Simulation summary

At the LDA level, Ba4Pt2AuZn in P-6m2, no. 187 (remark: doubtful: it includes the strain energy of another functional's geometry) shows a ΔHf of -0.53 eV atom⁻¹.
At the MACE-MPA-0 (machine-learned potential) level, TiCoPtAl in Pmma shows a ΔHf of -0.68 eV atom⁻¹.
According to MACE-MPA-0 (machine-learned potential), Cu10AlIn in P-62m (1 + 1 superlattice) has a ΔHf of -0.05 eV atom⁻¹.
At the HSE06 level, TiNi4 in R-3m, no. 166 (remark: doubtful: the cell isn't fully relaxed) shows a ΔHf of -0.02 eV atom⁻¹.
According to r²SCAN, Ti2GaZn3 in R-3m has a ΔHf of -0.33 eV atom⁻¹.
At the RPA@r2SCAN level, SiGeS4 in P-3m1 (1 + 1 superlattice) shows a ΔHf of -0.57 eV atom⁻¹.
As measured, BaO2 (I4/mmm) has a formation enthalpy of -636.4 kJ/mol (298 K). According to BEEF-vdW, CaC2-type barium peroxide has a ΔHf of -2.01 eV atom⁻¹.
At the HSE06 level, Mn2Co2SiGe in P-6m2 (1 + 1 superlattice) (remark: doubtful: it includes the strain energy of another functional's geometry) shows a ΔHf of -0.11 eV atom⁻¹.
According to MACE-MPA-0 (machine-learned potential), HfZrB in P2/c, no. 13 (2 + 2 superlattice) has a ΔHf of -0.49 eV atom⁻¹.
According to HSE06, Sr2Mg2BiSb in I4mm, no. 107 (1 + 1 superlattice) (remark: doubtful: it includes the strain energy of another functional's geometry) has a ΔHf of -0.77 eV atom⁻¹.
According to mBEEF, SrZnPF in P4/nmm has a ΔHf of -2.06 eV atom⁻¹.
According to rVV10, HfNbSeSTe2 in P3m1, no. 156 (1 + 1 superlattice) has a ΔHf of -0.84 eV atom⁻¹.
According to r2SCAN+rVV10, ZrMnCoSn in F-43m, no. 216 (remark: doubtful: the cells may be in different spin or electronic states, so their differences needn't come from the stated change) has a ΔHf of -0.14 eV atom⁻¹.
According to LAK, MnPdAl2 in P4/mmm, no. 123 (remark: doubtful) has a ΔHf of -0.51 eV atom⁻¹.
According to BEEF-vdW, LaSc3As4 in Cmmm, no. 65 (remark: doubtful: it includes the strain energy of another functional's geometry) has a ΔHf of -1.33 eV atom⁻¹.
At the MACE-MPA-0 (machine-learned potential) level, Mg4Co2Zn3Cd3 in R-3m (2 + 2 superlattice) shows a ΔHf of 0.00 eV atom⁻¹.
According to HSE06, Lu2BiO2 in I4/mmm, no. 139 (remark: doubtful: it includes the strain energy of another functional's geometry) has a ΔHf of -2.79 eV atom⁻¹.
Experimentally, TiAl (P4/mmm) has a formation enthalpy of -72.7 kJ/mol. At the HSE06 level, gamma-titanium aluminide shows a ΔHf of -0.45 eV atom⁻¹.
According to PBEsol, ordered MoSi0.5Ge1.5 in Amm2, no. 38 has a ΔHf of -0.31 eV atom⁻¹.
According to WC, Sc2Ni8ZnAu in P-4m2, no. 115 (2 + 2 superlattice) (remark: doubtful: it includes the strain energy of another functional's geometry) has a ΔHf of -0.42 eV atom⁻¹.
At the BLYP level, lanthanum tantalate (LaTaO4) in P2/c, no. 13 (remark: doubtful: it includes the strain energy of another functional's geometry) shows a ΔHf of -3.53 eV atom⁻¹.
At the PET-OMat-S (machine-learned potential) level, Ti2Tc2NiPdAl2 in P-4m2, no. 115 (1 + 1 superlattice) shows a ΔHf of -0.59 eV atom⁻¹.
Experimentally, TiB (Pnma) has a formation enthalpy of -160 kJ/mol, or -0.829 eV/atom (298 K). At the r²SCAN level, Bf-titanium monoboride shows a ΔHf of -0.89 eV atom⁻¹.
According to PET-OMat-S (machine-learned potential), Cr5Ge in Cmmm has a ΔHf of -0.01 eV atom⁻¹.